crystal & symmetry & system & method & remark & result & expt. \\
\hline
LaN & Fm-3m & constrained to the TmN lattice & PET-OMat-S (machine-learned potential) & - & B0 306 GPa & LaN (rocksalt (B1), Fm-3m): bulk modulus 135 GPa (powder, 300 K, high-pressure XRD) \\
ordered In0.5Al0.5BSb2 & Cm & ε_biax = -3% in the (001) plane & PBE+SOC & - & mean density of states in a window of roughly ±0.2 eV centred on EF 0.150 states/eV per atom & - \\
Co & Fm-3m & - & DFT-PBE & - & cell length a 3.528 Å; crystallographic density Dx 8.911 g/cm3; average nearest-neighbor distance 2.495 Å & a = 3.561 Å (cubic), density 8.8 g/cm³ (fcc, 298 K) \\
Sn2SiGe3 & P3m1 & ε_biax = +1.5% in the (0001) plane & DFT-r2SCAN & - & energy difference ΔE with respect to the unstrained lattice 4.968 meV atom⁻¹; mean in-plane normal stress in the tension-positive convention 2.131 GPa & - \\
Ni3Cu3Sn2 & Pmm2 & +3% biaxial strain in the (100) plane, other dimensions held & PET-OMat-S (machine-learned potential) & - & energy difference ΔE with respect to the unstrained lattice 20.73 meV atom⁻¹; mean in-plane normal stress in the tension-positive convention 7.407 GPa & - \\
YPb2TaO6 & Amm2 & +4.5% uniaxial strain along [010], other dimensions held & DFT-PBE & without LO-TO splitting & maximum zone-center phonon frequency (no LO-TO splitting) 767 cm⁻¹ & - \\
YScInN3 & Pm & - & DFT-r2SCAN & doubtful & harmonic mean of the directional hole effective masses 0.652 m0 & - \\
Pb2FeNbO6 & P4/mmm & +2% uniaxial strain along [001] & DFT-PBE & not the ground state & average transverse strain -0.482 % & - \\